Simulation summary

C5H11N (P21/c)
functional: r2SCAN+rVV10
volume: 7 Å³/atom
observed: volume = 8.03 Å³/atom (150 K, diffraction)

KHgBi (P63mc), NSP calculation
functional: hybrid DFT (HSE06)
volume: 38 Å³/atom

Li5GaO4 (pentalithium gallate) (Pmmn)
functional: DFT (r2SCAN)
volume: 10 Å³/atom
observed: Li5GaO4 (Pbca): volume = 9.60 Å³/atom (diffraction)

Na6Mg7 (P6/mmm), NSP calculation
functional: DFT (r2SCAN)
volume: 29 Å³/atom

KTcO(PO4) (Cm)
functional: DFT (r2SCAN)
volume: 15 Å³/atom

NiV3S6 (P-1)
functional: DFT (r2SCAN)
volume: 17 Å³/atom

W2OsB (Pnma)
functional: DFT (r2SCAN)
volume: 13 Å³/atom

Na2Au3Pb (R-3m)
functional: DFT (r2SCAN)
volume: 22 Å³/atom

Eu2RhPd2Si3 (Amm2)
functional: DFT (r2SCAN)
volume: 19 Å³/atom

Li2CdZnP2 (P3m1)
functional: r2SCAN+rVV10
volume: 17 Å³/atom

Fe2NiB3 (P21/m)
functional: DFT (r2SCAN)
volume: 8 Å³/atom

Lu2BeB2C2 (Cmmm)
functional: DFT (r2SCAN)
volume: 12 Å³/atom

LiCr2MoO6 (P1)
functional: DFT (PBE)
volume: 10 Å³/atom

LiBO2 (I-42d)
functional: r2SCANh
volume: 7 Å³/atom
observed: LiBO2 (P21/c): volume = 9.26 Å³/atom (diffraction)

Ag2MnF6 (P42/mnm)
functional: DFT (PBE)
volume: 15 Å³/atom

BaZn2Ge2 (I4/mmm)
functional: DFT (PBE)
volume: 22 Å³/atom